Computed values

indium copper oxide (InCu3O2) [Cmme] by SevenNet-0 (machine-learned potential) => volume 16 Å³/atom
SnGe2S3 [I4/mmm] by SevenNet-l3i5 (machine-learned potential) => volume 22 Å³/atom
Ag5CuGaSn intermetallic [Pmm2], at a pressure of 5 GPa by revPBE => volume 17 Å³/atom
gallium monoarsenide [P63/mmc], at a pressure of 1.5 GPa by GFN1-xTB (tight binding) => volume 26 Å³/atom [experiment: GaAs (F-43m) at ambient pressure: volume 22.59 Å³/atom (diffraction)]
ordered Cd0.5Zn0.5Se [R3m], +1.5% isotropic strain within the (0001) plane by DFT-PBEsol => volume 26 Å³/atom
NiAg3 intermetallic [P4/mmm], under uniaxial strain of -0.5% in the [110] direction by DFT-PBEsol => volume 15 Å³/atom
lead hafnium tantalum oxide (Pb2HfTaO6) [P4/mmm] by MACE-MPA-0 (machine-learned potential) => volume 14 Å³/atom
In2Ga2NAs3 [Pm], -0.5% biaxial strain in the (100) plane by DFT-PBE => volume 23 Å³/atom
γ-trisilicon tetranitride by DFT-PBEsol => volume 8 Å³/atom [experiment: Si3N4 (P63/m): volume 10.39 Å³/atom (200 K, diffraction)]
Ga6AlP2As5 [Cm] by GFN1-xTB (tight binding) => volume 23 Å³/atom
lead tin sulfide (Pb3SnS4) [P4/mmm], +1.6% isotropic strain within the (110) plane by optB88-vdW => volume 27 Å³/atom
indium gold chloride (In2AuCl3) [P-3m1] by DFT (r2SCAN) => volume 28 Å³/atom
PdAu intermetallic [R-3m], -1% isotropic strain within the (10-10) plane by r2SCAN+rVV10 => volume 16 Å³/atom
tantalum tungsten nitride (Ta4WN5) [P-6m2] by PET-OMat-S (machine-learned potential) => volume 11 Å³/atom
cesium yttrium titanium oxide (CsYTi2O6) [P4/mmm] by DFT-PBE => volume 12 Å³/atom
GeSi3C3Sn [P3m1], +2.4% isotropic strain within the (11-20) plane by GFN1-xTB (tight binding) => volume 14 Å³/atom